DFT results

compound; symmetry; case; method; remark; result; experiment
InAl4P3As2(11-20) surface; #160; 6.0 Å film; DFT (PBE); -; ionization energy 5.45 eV; -
HfPt2Se3S2Te; #8; -; r2SCAN+D3(BJ); -; "mean interatomic distance between selenium and its 3 nearest neighbouring atoms 2.540 angstrom; mean interatomic distance between sulfur and its 3 nearest neighbouring atoms 2.462 angstrom"; -
Au3CuSn4(100) surface; #12; 16.5 Å film; PW91; -; E_vac − E_F 4.18 eV; -
GaAlN2; #156; -; DFT (PBEsol); -; theoretical band gap 2.81 eV; -
Mo3S4SeTe; Cm; sheet, 1 layer; r2SCAN+D3(BJ); -; electron effective mass m* 0.52 mₑ; -
Sn2Ge3Si3; #156; In on the Sn site (next to 1 Ge and 3 Si), 25% In; r2SCAN+D3(BJ); doubtful; "net magnetic moment of the simulation cell (spin only) 0.175 μB; largest single-site spin moment (m_max) 0.044 μB"; -
α-Al2O3(10-11) surface; -; 9.9 Å film; r2SCAN+D3(BJ); -; CBM depth below vacuum 2.87 eV; Al2O3 (amorphous): electron affinity 3 eV
SbTaO4; #7; -; HSE06@PBE; -; theoretical band gap 3.44 eV; SbTaO4 (Pna21): band gap 3.7 eV (powder, diffuse reflectance)
TiO2(B); -; -; DFT (LDA); doubtful: it includes the strain energy of another functional's geometry; formation energy from the elements -3.37 eV atom⁻¹; TiO2 (phase not stated): formation enthalpy -944.7 kJ/mol (298 K)
SiP; #12; sheet, 3 layers; DFT (LDA); -; CBM depth below vacuum 4.34 eV; -
α-Ga2O3(0001) surface; #167; 9.1 Å film; HSE06@PBE; -; CBM depth below vacuum 3.90 eV; Ga2O3 (β): electron affinity 4 eV (bulk)
AuGa; #62; -; DFT (PBE); -; "lattice parameter along the a axis 6.169 angstrom; b lattice parameter 3.713 angstrom; cell parameter along the c axis 6.442 angstrom; mass density 12.01 g/cc; average nearest-neighbor distance 2.640 angstrom; shortest interatomic distance d_min 2.640 angstrom"; a = 6.267, b = 3.421, c = 6.397 Å (diffraction, on the paper's own axes)
SnGe(11-20) surface; #194; 6.2 Å film; DFT (r2SCAN); -; electronic density of states near the Fermi level (within about 0.2 eV) 0.612 states/eV per atom; -
L11 PtCu; R-3m; (11-20) surface, 9.6 Å film; DFT (PBE); -; specific surface energy 1.84 J m⁻²; -
scheelite LaNbO4(001) surface; -; 11.7 Å film; DFT (r2SCAN); -; CBM depth below vacuum 2.78 eV; -
Ga5BAs6; #157; -; DFT (PBEsol); -; volume per atom 21.1 Å³ per atom; -